First-principles data

formula, symmetry, system, theory, remark, result, observed
CuPt-ordered GaAlAs2, -, -0.75% [0001] uniaxial strain, PBE, -, mean electron effective mass 0.05 m_e, -
CsLaCl4, "R-3m, No. 166", at 6 GPa, WC, -, volume 28 Å³/atom, -
SnSi4Ge5, "I-4m2, No. 119", -, PBEsol, without LO-TO splitting, highest zone-center phonon frequency 393 cm-1, -
SnGeO4, "Cmmm, No. 65", +1.2% [010] uniaxial strain, PET-OMat-S (machine-learned potential), -, "energy relative to the unstrained cell 1.745 meV/atom; uniaxial stress, positive in tension 4.058 GPa", -
SnSi4C5, "P3m1, No. 156", -, HSE06, -, calculated smallest direct gap 3.256 eV, -
TaNbO5, "P2/m, No. 10", ε_biax = +1.2% in the (001) plane, PBEsol, -, "energy relative to the unstrained cell 0.429 meV/atom; mean in-plane stress, positive in tension 0.642 GPa", -
Li2W2O7, "P-1, No. 2", "ε_biax = +2% in the (001) plane, all other strains zero", HSE06@PBE, -, calculated band gap 5.3 eV, "unstrained Li2W2O7 (P-1): optical gap 4.03 eV (powder, absorption onset in UV-Vis diffuse reflectance)"
BiSbSeTe2, -, "isolated sheet, biaxial strain ε∥ = -3%", PBE, doubtful, ionization energy 4.9 eV, -
HfSnS2Se2, "P3m1, No. 156", -, PBE+D3(BJ), -, mean electron effective mass 0.41 m_e, -
AgInS2, "I4/mcm, No. 140", -, MACE-MPA-0 (machine-learned potential), -, formation energy -0.2 eV/atom, -
zinc-blende GaN, F-43m, "+2.4% uniaxial strain along [001], other dimensions held", PBE, -, lowest optical phonon at the zone centre (negative if imaginary) 492.9 cm⁻¹, -
18H-SiC, "P3m1, No. 156", ε_biax = -1% in the (11-20) plane, PET-MAD-S 1.6 (machine-learned potential), -, "energy relative to the unstrained cell 3.302 meV/atom; mean in-plane stress, positive in tension -5.169 GPa", -
Sc4AlN5, R-3m, -, PET-OMAD-S (machine-learned potential), -, volume 11 Å³/atom, -
Ti2GaAl, "P4/mmm, No. 123", +3% [110] uniaxial strain, PBE, -, volume 16 Å³/atom, -
HfZrO4, I41/a, "+1.6% uniaxial strain along [001], other dimensions held", optB88-vdW, doubtful, hole mass (harmonic mean over directions) 1.308 m_e, -
Hf3TiN4, R-3m, -, rVV10, -, density of states within about 0.2 eV of the Fermi level 0.330 states/eV per atom, -
GdRh4In2Ge4, I-42m, -, PBE+U, -, lattice constant a 6.940 Å; lattice constant c 8.726 Å, -
Ir3Ni3Cd8, "C2/m, No. 12", ε_biax = +1.6% in the (010) plane, PBE, -, longest distance from Ni to its first shell of neighbours 3.204 Å; strain normal to the (010) plane -1.769 %, -
HfWO5, "Cc, No. 9", with the lattice vectors of TiWO5, HSEsol, -, calculated band gap 3.2 eV, -
LiAg3Cl4, "P-43m, No. 215", -, PBE, -, bulk modulus 28 GPa, -
NbSbO5, "Cc, No. 9", ε_biax = -0.8% in the (001) plane, HSE06@PBE, -, calculated band gap 3.8 eV, -
body-centered cubic Ti, -, -, MEAM (force field), doubtful: the cell is unstable against strain in DFT, elastic constant C11 108.2 GPa; elastic constant C12 109.9 GPa; elastic constant C44 62.08 GPa, -
ZrPtS4, "P2/m, No. 10", -1.5% [010] uniaxial strain, HSE03, -, calculated band gap 1.1 eV, -
cubic HfO2, -, -, PBE0@PBE, -, calculated smallest direct gap 6.328 eV, HfO2 (phase not stated): smallest direct gap 5.9 eV